Calculated properties

According to DFT-LDA, cubic PdGa in Pm-3m, No. 221 has a volume of 14.0 Å³ per atom. As measured, PdGa (P213) has a volume of 14.68 Å³/atom (295 K, diffraction).
At the DFT (PBEsol) level, orthorhombic Mg2La3Ga in Cmmm, No. 65 shows a volume of 28.2 Å³ per atom.